Computed values

Calculations on Pd1 Si1 (space group P6_3/mmc, No. 194) with optB86b-vdW (remark: doubtful) yield an average band velocity magnitude at E_F of 6.803 10⁵ m/s.
Calculations on Ag2 Cu1 Sn1 (space group P3m1, No. 156) with SCAN yield an average band velocity magnitude at E_F of 9.725 10⁵ m/s.
Calculations on Co3 Mn1 (space group P4/mmm, No. 123) ((001) plane strained biaxially by -2%) with GGA-PBEsol yield an average band velocity magnitude at E_F of 2.231 10⁵ m/s, an electron spin polarization in an energy window around E_F of -18.00 %, a largest on-site spin moment of 2.909 μB, an E_strain of 5.363 meV per atom and an average in-plane stress (tensile positive) of -3.789 GPa. Experimentally, unstrained Co0.75Mn0.25 (alloy, Fm-3m) has an ordered moment of 0.6 μB (for Co, average moment).
With r2SCAN meta-GGA, we obtain for Ag1 Al2 Cu1 (space group P2/m, No. 10) ((001) plane strained biaxially by +2.4%) an average band velocity magnitude at E_F of 9.628 10⁵ m/s, an E_strain of 7.393 meV per atom and an average in-plane stress (tensile positive) of 3.486 GPa.
With GGA-PBE, we obtain for delta-TiH2 (space group Fm-3m) (-2.25% biaxial strain in the (110) plane) (remark: doubtful) an average band velocity magnitude at E_F of 2.045 10⁵ m/s.
Calculations on Al1 As2 Y1 (space group P4/mmm, No. 123) (keeping the ScAlAs2 lattice) with r2SCAN+rVV10 yield an average band velocity magnitude at E_F of 6.942 10⁵ m/s.
With PW91, we obtain for L12 AuAg3 (remark: doubtful) an average band velocity magnitude at E_F of 11.09 10⁵ m/s.
With r2SCAN meta-GGA, we obtain for NiAs-type ZrTe (space group P6_3/mmc, No. 194) (remark: doubtful) an average band velocity magnitude at E_F of 3.273 10⁵ m/s.